r²SCAN predicts that rock-salt indium nitride [Fm-3m, No. 225] has a Voigt–Reuss–Hill shear modulus of 109.3 GPa, a Young's modulus (Voigt–Reuss–Hill average) of 274.2 GPa, a stiffness matrix element C11 of 293.4 GPa, a stiffness matrix element C12 of 132.3 GPa and a stiffness matrix element C44 of 134.2 GPa.

MACE-MPA-0 (machine-learned potential) gives Ir3RuO8 [R-3, No. 148] (-2.4% (0001) biaxial strain, out-of-plane dimension fixed) a strain energy per atom of 23.90 meV per atom and an average of the two in-plane principal stresses (tension taken as positive) of -16.69 GPa.

PBEsol gives InAlC3N6 [R3c, No. 161] a computed minimum direct energy gap of 2.356 eV.

WC gives FeNi [Pm-3m, No. 221] a DOS within ~0.2 eV of E_F of 1.537 states/eV per atom, a mean carrier speed at the Fermi energy of 2.489 10⁵ m/s, a degree of spin polarisation around E_F of -81.13 % and a highest spin magnetic moment among all atomic sites of 2.733 μ_B. Experimentally, Fe0.5Ni0.5 (alloy, Fm-3m) has an ordered moment of 2.6 μB (for Fe, neutron diffraction and magnetometry).

rev-vdW-DF2 predicts that CdI2-type hafnium diselenide (sheared by +1.2% between the [11-20] and [0001] axes) (remark: doubtful) has an electron band mass of 0.44 m_0.

SevenNet-0 (machine-learned potential) predicts that ordered Cd2Ge0.5Si0.5O4 [I-4, No. 82] (remark: without LO-TO splitting) has a highest phonon wavenumber at q = 0 (without LO–TO splitting) of 841 cm⁻¹.

r²SCAN gives ordered CoGe0.125Si0.875 [Cm, No. 8] (remark: doubtful: it includes the strain energy of another functional's geometry) a heat of formation of -0.37 eV per atom.

PBE predicts that hexagonal close-packed thulium ((0001) in-plane biaxial strain of -1.5%) has a magnetic moment of 1.15 μB per atom. In the lab, unstrained Tm (P63/mmc) shows a saturation moment per atom of 7.14 μB (low-temperature saturation magnetization).

LDA gives a two-dimensional structure of MoV2O8 (uniaxial strain of +1% parallel to the shortest primitive vector) (remark: doubtful) an E_vac − E_CBM of 7.50 eV.

LDA gives CoNiSnSi [P4mm] (-0.5% biaxial strain in the (001) plane) (remark: doubtful) a DOS within ~0.2 eV of E_F of 0.529 states/eV per atom.

PBE+D3(BJ) predicts that W2Mo2S3Se5 [P3m1] (-1.5% biaxial strain in the (0001) plane) has a hole conductivity effective mass (directional harmonic mean) of 1.214 m_0, a strain energy per atom of 7.003 meV per atom and an average of the two in-plane principal stresses (tension taken as positive) of -3.933 GPa.

r²SCAN gives titanium [Im-3m, No. 229] a DOS within ~0.2 eV of E_F of 2.209 states/eV per atom, a mean carrier speed at the Fermi energy of 2.963 10⁵ m/s and a ΔE vs. HCP of 136.3 meV per atom.

LDA predicts that MgCuSe2 [P4mm] has a volume of 21.7 Å3/atom.

LDA gives ordered In0.5Ga0.5P0.75Sb0.25 [P3m1, No. 156] (remark: doubtful: it includes the strain energy of another functional's geometry) a heat of formation of -0.14 eV per atom.

RPBE gives 4H-silicon carbide (P63mc configuration 2 prior to optimization) (remark: doubtful: it includes the strain energy of another functional's geometry) a heat of formation of -0.22 eV per atom. When it is measured, the formation enthalpy is -66.6 kJ/mol (4H).

PBEsol gives Sn2Ni2CuAg3 [P-4m2, No. 115] ((001) in-plane biaxial strain of +1.6%) (remark: doubtful) a strain energy per atom of 1.539 meV per atom.